DFT results

BaPtSn$_2$ (space group #166) was studied in MACE-MPA-0 (machine-learned potential) (remark: without LO-TO splitting), where its highest zone-center phonon equals 130 cm⁻¹. Within DFT (r2SCAN), Ga2Se2Te (space group I41md) (+1.5% biaxial strain in the (100) plane) is found to have a volume of 30 Å³ per atom. Measurements on unstrained Ga2Se2Te (I41md) find a volume of 28.26 Å³/atom (diffraction).